First-principles data

Pb2SeTe (I41/amd) | SevenNet-0 (machine-learned potential) | volume 33 Å³ per atom
IrMo (P4/mmm) | r2SCAN+SOC | volume 15 Å³ per atom [expt.: IrMo (Pmma): volume = 14.64 Å³/atom (diffraction)]
Ru3Ge (P6_3/mmc) | DFT (PBEsol) | volume 14 Å³ per atom
Zn3MgGe2O8 (R-3m) | rigid-ion Morse (force field) | volume 10 Å³ per atom